First-principles data

tetragonal Ge2CO2 (I-4m2), two-dimensional (2D) nanosheet, 5L / PBEsol+D3(BJ) / calculated lowest direct band-gap energy E_dir 1.518 eV
rhombohedral Bi2SSeTe (R3m), two-dimensional (2D) nanosheet, 1-layer-thick film / HSE06@PBE / calculated lowest direct band-gap energy E_dir 1.913 eV
SnPbO2 (P4/nmm), sheet, 1 layer / HSE06@PBE / calculated lowest direct band-gap energy E_dir 3.531 eV
orthorhombic MgZnO2 (010) (Pmc21), 11.2 Å thick / HSE06@PBE / calculated lowest direct band-gap energy E_dir 3.512 eV [measured: MgZnO2 (alloy, P63mc): band gap = 4.5 eV (film)]
alpha-cristobalite germanium dioxide / HSE06@PBE / calculated lowest direct band-gap energy E_dir 4.911 eV [measured: GeO2 (rutile, P42/mnm): band gap = 4.68 eV (10 K, optical absorption)]
monoclinic Ge2STe (010) (Cm), 8.1 Å thick / HSE06@PBE / calculated lowest direct band-gap energy E_dir 1.611 eV
monoclinic Li2ZnGeO4 (lithium zinc germanate) (C2/m), (010)-oriented surface, 4.4 Å thick / HSE06@PBE / calculated lowest direct band-gap energy E_dir 3.387 eV
chalcostibite copper antimony disulfide (Pnma) / r²SCAN+rVV10 / calculated lowest direct band-gap energy E_dir 1.042 eV [measured: smallest direct gap = 1.41 eV (orthorhombic chalcostibite, powder, UV-VIS-NIR diffuse reflectance)]